First-principles data

| Formula | Space group | Case | Theory | Incompressibility [GPa] | measured |
|---|---|---|---|---|---|
| RbYS2 | R-3m, rhombohedral | - | WC | 46 | - |
| L12 VIr3 | - | - | GGA-PBEsol | 357 | - |
| B3N2P | I-4m2, tetragonal | +2% biaxial strain in the (100) plane | GGA-PBEsol | 240 | - |
| BaGaGeH | P3m1, trigonal | - | PET-OMAD-S (machine-learned potential) | 45 | - |
| KCl | - | - | GGA-PBE | 17 | bulk modulus 17.5 GPa (295 K) |
| CsCl-type NiGa | - | - | MACE-MPA-0 (machine-learned potential) | 154 | - |
| L12 PdPt3 | - | - | GGA-PBEsol | 273 | - |
| ordered NaI0.5Br0.5 | P4/mmm, tetragonal | - | LDA | 23 | - |
| SnN3 | R-3m, rhombohedral | - | GGA-PBEsol | 106 | - |
| rock-salt KBr | Fm-3m | - | PET-OMAD-S (machine-learned potential) | 15 | bulk modulus 14.8 GPa (NaCl structure, 298 K, adiabatic) |
| delta-TiCu | - | - | GGA-PBEsol | 140 | - |
| AlGaN2 | P-4m2 | - | GGA-PBEsol | 196 | - |
| Nb2CN | P4/mmm, tetragonal | - | GGA-PBEsol | 329 | - |
| ordered Zr0.25Ti0.75NiSn | P-43m, cubic | - | PET-OMAD-S (machine-learned potential) | 128 | - |
| TiZr2NbN4 | P-6m2, hexagonal | - | PET-MAD-S 1.6 (machine-learned potential) | 240 | - |
| zinc-blende CdTe | F-43m | - | Stillinger-Weber (force field) | 28 | bulk modulus 42 GPa (cubic ZnS type, mean cation polyhedral modulus, equals crystal's by symmetry) |
| 2H-ZnS | - | +3% biaxial strain in the (0001) plane | GGA-PBEsol | 66 | unstrained ZnS (P63mc): bulk modulus 76.4 GPa (single crystal) |
| BeZnS2 | P-4m2, tetragonal | +1% uniaxial strain along [100] | GGA-PBEsol | 87 | - |
| AgCuSb2 | P-3m1, trigonal | - | PET-OMat-S (machine-learned potential) | 62 | - |
| rock-salt CaS | Fm-3m | - | MACE-MPA-0+D3(BJ) (machine-learned potential) | 60 | bulk modulus 64 GPa |
| h-ScN | P63/mmc | - | GGA-PBEsol | 172 | ScN (Fm-3m): bulk modulus 221 GPa (powder, synchrotron XRD in a diamond anvil cell to 53.9 GPa) |
| Cu | - | - | rev-vdW-DF2 | 139 | bulk modulus 140 GPa (fcc) |
| LiMg2Ag3 | P-3m1, trigonal | - | LDA | 74 | - |
| B2 MgAu | Pm-3m, cubic | - | PET-OMat-S (machine-learned potential) | 81 | - |